First-principles data

When copper manganite (I41/amd) is calculated with r²SCAN+U, the formation energy is -1.65 eV/atom.
We ran r²SCAN+rVV10 on KRe2O4F7 (P2/c) and found that its formation energy is -2.36 eV/atom.
We ran r²SCAN on magnetite (iron(II,III) oxide) (Fd-3m) and found that its formation energy is -1.64 eV/atom. Measurements on it find a formation enthalpy of -1117.1 kJ/mol, or -1.654 eV/atom (magnetite, 298 K).
We ran r²SCAN on a disordered solid solution of Nb5SeSb3 (I4/m) and found that its formation energy is -0.47 eV/atom.
We ran r²SCAN on a disordered solid solution of CdSi(As1−xPx)2 (x = 0.893) (I-42d) and found that its formation energy is -0.28 eV/atom.
We ran r²SCAN+rVV10 on MnRhSe2 (Pmm2) and found that its formation energy is -0.44 eV/atom.
We ran r²SCAN on zinc zirconate (R-3c) and found that its formation energy is -2.80 eV/atom.
When a random alloy of Sr0.5Ca0.5V3O7 (Pnma) is calculated with r²SCAN+U, the formation energy is -2.71 eV/atom.
When HfTiCu2Sn4 (P4mm) is calculated with r²SCAN, the formation energy is -0.15 eV/atom.
When a disordered solid solution of PbxGe1−xTe (x = 0.743) (Fm-3m) is calculated with r²SCAN+rVV10 (remark: The cell didn't keep the structure that is given, since the atoms of one kind of site moved 0.10 Å together, so its values are those of a distorted form), the formation energy is -0.35 eV/atom.
We ran r²SCAN+rVV10 on a disordered solid solution of W(Te1−xSex)2 (x = 0.1165) (P63/mmc) and found that its formation energy is -0.14 eV/atom.
When Mg6SnO8 (Fm-3m) is calculated with r²SCAN, the formation energy is -2.69 eV/atom.
When a random alloy of Mg1.857Pd0.143Si (Fm-3m) is calculated with r²SCAN, the formation energy is -0.19 eV/atom.
We ran r²SCAN on Sc6Te2Se (C2/m) and found that its formation energy is -1.00 eV/atom.
When Bi2GeTe4 (R-3m) is calculated with r²SCAN+rVV10, the formation energy is -0.20 eV/atom. As measured, Bi2GeTe4 (R-3m) has a formation enthalpy of -114 kJ/mol.
We ran r²SCAN on a disordered solid solution of AgxCu1−xAlO2 (x = 0.367) (R-3m) and found that its formation energy is -2.24 eV/atom.
When Cu2SiTe3 (Imm2) is calculated with r²SCAN+rVV10, the formation energy is -0.09 eV/atom.
When a random alloy of CaMo0.5Se0.5O4 (I41/a) is calculated with r²SCAN, the formation energy is -2.29 eV/atom.
We ran r²SCAN on a disordered solid solution of LaLuxSc1−xO3 (x = 0.125) (Pnma) and found that its formation energy is -3.82 eV/atom.
When a random alloy of Pt0.65Mo0.35Se2 (P-3m1) is calculated with r²SCAN+rVV10, the formation energy is -0.43 eV/atom.
When NaInGe2Cl8 (P-1) is calculated with r²SCAN+rVV10, the formation energy is -1.29 eV/atom.
When a disordered solid solution of Sc2Ge1.5Si0.5O7 (C2/m) is calculated with r²SCAN, the formation energy is -2.93 eV/atom.
We ran r²SCAN on Y7ScO12 (C2/c) and found that its formation energy is -3.86 eV/atom.
When EuPdH3 (Pm-3m) is calculated with r²SCAN, the formation energy is -0.59 eV/atom.
We ran r²SCAN on Zr3SiO8 (I-42m) and found that its formation energy is -3.54 eV/atom.
We ran r²SCAN+rVV10 on a random alloy of Pb0.933Rh0.067Se (Fm-3m) and found that its formation energy is -0.60 eV/atom.
When a random alloy of CuAl0.625Ga0.375Te2 (I-42d) is calculated with r²SCAN+rVV10, the formation energy is -0.37 eV/atom.
When a disordered solid solution of ZnxMg1−xGeP2 (x = 0.875) (I-42d) is calculated with r²SCAN, the formation energy is -0.30 eV/atom.
When Ti(SeO3)2 (R3) is calculated with r²SCAN+rVV10, the formation energy is -1.61 eV/atom.
We ran r²SCAN on InGaN2 (Pmc21) and found that its formation energy is -0.34 eV/atom.
When a disordered solid solution of (GaxAl1−x)2O3 (x = 0.625) (C2/m) is calculated with r²SCAN, the formation energy is -2.53 eV/atom.
We ran r²SCAN+rVV10 on silicon disulfide (P21/c) and found that its formation energy is -0.75 eV/atom. Measurements on SiS2 (Ibam) find a formation enthalpy of -250 kJ/mol, or -0.88 eV/atom (298 K, thermochemical tables).